First-principles data

r2SCAN+D3(BJ) gives Nb₅Ag intermetallic (Cmmm, orthorhombic) a volume per atom of 18 A^3/atom. PET-OMat-S+D3(BJ) (machine-learned potential) predicts that Mg4Zn4S7Se (P3m1) has a Voigt–Reuss–Hill shear modulus of 21.40 GPa, a VRH Young's modulus of 57.80 GPa, an elastic modulus C11 of 96.85 GPa, an elastic modulus C12 of 50.83 GPa, an elastic modulus C13 of 43.11 GPa and an elastic modulus C33 of 113.2 GPa. DFT (PBEsol) predicts that KMgAgTe2 (I-4m2) has a volume per atom of 30 A^3/atom. DFT (PBEsol) predicts that the scandium aluminum nitride ScAl₄N₅ (I4̄m2, tetragonal) has an E_form of -1.5 eV atom⁻¹. r2SCAN+D3(BJ) gives BiSeCl (bismuth selenochloride) (Cmc2₁, orthorhombic) a calculated electronic band gap of 1.6 eV. HISS gives Ti₂AuNiAl₂ intermetallic (P6̄m2, hexagonal) a calculated electronic band gap of 0.0 eV. DFT (PBEsol) predicts that K₃RbAg₂Bi₂ intermetallic (Pm, monoclinic) has a lowest zone-center optical phonon frequency (negative if imaginary) of 38.89 cm-1. MS-B86bl predicts that VCu₃S₃Te (R3m, rhombohedral) has an E_form of -0.5 eV atom⁻¹. Experiment gives unstrained MoTe2 (P63/mmc) a smallest direct gap of 1.03 eV (room-temperature photoluminescence). HSE06 hybrid DFT gives 2H-MoTe2 (P63/mmc) (+2% uniaxial strain along [0001], other dimensions held) a calculated Eg^dir of 1.426 eV. HSE06 hybrid DFT predicts that BaHfIrAl intermetallic (F4̄3m, cubic) has a volume per atom of 20 A^3/atom. DFT (PBEsol) gives TaVCN (P6̄m2, hexagonal) a θD from elastic constants of 494.5 K. HSE06 hybrid DFT predicts that Zn₂SnO₄ (zinc orthostannate) (I4̄2m, tetragonal) has an E_form of -1.4 eV atom⁻¹. r2SCAN meta-GGA predicts that Pd₂Tl₃ intermetallic (P3̄m1, trigonal) has an E_form of -0.2 eV atom⁻¹. HSE06 hybrid DFT gives the tantalum niobium vanadium carbide Ta₃NbV₂C₆ (P4mm, tetragonal) a N(E) within ~0.4 eV of EF of 0.329 states/eV per atom. Experiment gives Ca2SiO4 (P21/c) a volume of 12.32 Å³/atom (diffraction). MACE-MPA-0 (machine-learned potential) gives K2NiF4-type Ca2SiO4 (I4/mmm) a volume per atom of 11 A^3/atom. PET-MAD-S 1.6+D3(BJ) (machine-learned potential) predicts that PdPbF6 (R-3) (+1% biaxial strain in the (0001) plane) has a volume per atom of 15 A^3/atom. DFT (PBEsol) gives LaHf₂Al₄ intermetallic (I4/mmm, tetragonal) an E_form of -0.4 eV atom⁻¹. GFN1-xTB (tight binding) predicts that the tin silicide SnSi₅ (I4̄m2, tetragonal) has a volume per atom of 23 A^3/atom. Stillinger-Weber (force field) gives Hg₅S₂Te₃ (Imm2, orthorhombic) a volume per atom of 30 A^3/atom. r2SCAN meta-GGA gives AlInLi₂SeS₃ (P1, triclinic) (under biaxial strain of +1.6% in the (001) plane) a lowest zone-center optical phonon frequency (negative if imaginary) of 90.97 cm-1. When unstrained NaCl (Fm-3m) is measured, the band gap is 8.6 eV (298 K). GW (G0W0 from LDA) predicts that halite (table salt) (under biaxial strain of +1.6% in the (110) plane) has a calculated Eg^dir of 7.959 eV. rVV10 gives V3S5Se (P3m1) (on the lattice of Mo3S5Se) a magnetization M of 0.3 μB/atom. PBEsol on HSE06 bands with spin–orbit coupling predicts that the magnesium zinc arsenide Mg₂ZnAs₂ (P3m1, trigonal) has an orientation-averaged electron mobility at 300 K of 275.4 cm²/(V s), a basal-plane electron mobility at 300 K of 268.8 cm²/(V s), an electron mobility along the c axis at 300 K of 288.7 cm²/(V s), a p-type carrier mobility at 300 K (orientational average) of 114.5 cm²/(V s), a hole drift mobility μp (⊥ c, T = 300 K) of 57.12 cm²/(V s) and a hole drift mobility μp (∥ c, T = 300 K) of 229.4 cm²/(V s). DFT (PBEsol) gives W2Pt3 (I4/mmm) a N(E) within ~0.2 eV of EF of 0.769 states/eV per atom, a Voigt–Reuss–Hill shear modulus of 136.2 GPa, a VRH Young's modulus of 355.7 GPa, an elastic modulus C11 of 570.2 GPa, an elastic modulus C12 of 117.3 GPa and an elastic modulus C13 of 223.7 GPa. DFT (PBEsol) gives La₄Se₅S (Pm, monoclinic) (remark: doubtful) an εs of 17. DFT-LDA gives Ge₃Sb₂S₆ (R3m, rhombohedral) a volume per atom of 20 A^3/atom. HSE06 hybrid DFT gives TiTlAuAg₂S₄ (P4̄2m, tetragonal) a volume per atom of 26 A^3/atom. r2SCAN meta-GGA predicts that Zn₂Cd₃SSe₄ (R3m, rhombohedral) has a lowest zone-center optical phonon frequency (negative if imaginary) of 25.50 cm-1. HSE06 hybrid DFT predicts that the scandium sulfide Sc₂S (P4/nmm, tetragonal) has a N(E) within ~0.2 eV of EF of 0.548 states/eV per atom. DFT (PBEsol) predicts that tetragonal scheelite lutetium niobate has an average electronic part of the relative permittivity of 5.042, an isotropically averaged refractive index n(λ → ∞) of 2.245 and a refractive index difference ne − no of -0.078. HISS gives Al₃InAs₂Sb₂ (R3m, rhombohedral) a calculated electronic band gap of 1.5 eV. PBEsol on HSE06 bands with spin–orbit coupling predicts that AuSiAs (R3m, rhombohedral) has an orientation-averaged electron mobility at 300 K of 3209 cm²/(V s), a basal-plane electron mobility at 300 K of 2628 cm²/(V s), an electron mobility along the c axis at 300 K of 4369 cm²/(V s), a p-type carrier mobility at 300 K (orientational average) of 858.2 cm²/(V s), a hole drift mobility μp (⊥ c, T = 300 K) of 1104 cm²/(V s) and a hole drift mobility μp (∥ c, T = 300 K) of 366.1 cm²/(V s).